First-principles data

* Ti2CuAl (space group P21/m): r²SCAN DOS within ~0.2 eV of EF 0.690 states/eV per atom
* Zn2SeTe (space group Cm), (010) facet, 8.3 Å thick film: r²SCAN electron affinity (EA) 3.34 eV
* delta-Pd2Al3, Cr_Al center (6-fold site), 1 out of 27: r²SCAN length of lattice vector a 4.227 angstrom, lattice constant c 5.159 angstrom, doped-site bond distance d_avg, averaged over the 6 nearest neighbours 2.635 angstrom, per-atom volume change ΔV/V0 0.409 %
* Ni7GaAs2 (space group I4/mmm), (100) surface, 3.6 Å film: BEEF-vdW (remark: doubtful: the cells may differ in a second way, such as a distortion that only some of them made, so their differences needn't come from the stated change) work function 4.83 eV
* EuPtSi (space group P213), neutral Pt_Eu center, 24-atom cell, chemical potentials of the pure elements: PET-OMat-S (machine-learned potential) E_f 1.99 eV
* Cd6Zn2S2AsSe5 (space group Pm), short dopant–dopant distance: HSE06 theoretical energy gap between occupied and unoccupied states 0.000 eV
* BaNbO3 (space group P63/mmc), niobium-site vanadium, 1 out of 8: PBEsol (remark: doubtful) substitutional energy -0.04 eV
* HfSn3S4Se4 (space group P3m1), neutral V_Se center (site 1 of 4), 36-atom cell, chemical potentials of the pure elements: r²SCAN+D3(BJ) E_f 1.59 eV
* ZnPb3Se4 (space group Pm-3m): optB88-vdW theoretical VBM–CBM gap 0.00 eV
* NiZnAs (space group F-43m), Al_Zn center, 1 out of 8: MS-PBEl DOS within ~0.4 eV of EF 0.380 states/eV per atom
* ZrNbNiP (space group P21/m), (010) facet, 3.6 Å thick film: r²SCAN surface formation energy 2.31 J/m2
* Ti2WTa2C5 (space group R-3m), neutral Ti vacancy, 40-atom cell, from the pure elements: HSE06 (remark: doubtful: it includes the strain energy of another functional's geometry) E_f 6.28 eV
* Mg3HfAu4 (space group P4/mmm), (110) facet, 6.9 Å thick film: r²SCAN work function 3.96 eV
* BaMgF4 (space group Cmc21), (010) facet, 7.3 Å thick film: HSE06 theoretical VBM–CBM gap 8.58 eV; vs observed: bulk BaMgF4 (Cmc21): optical gap 9.5 eV (absorption onset from transmission and excitation spectra)
* MoCu5 (space group P4/mmm), (110) facet, 5.4 Å thick film: HSE12s theoretical VBM–CBM gap 0.00 eV
* TaWO4 (space group Cm), 2D slab, 2-layer stack: HSE06+D3(BJ) DOS within ~0.2 eV of EF 0.138 states/eV per atom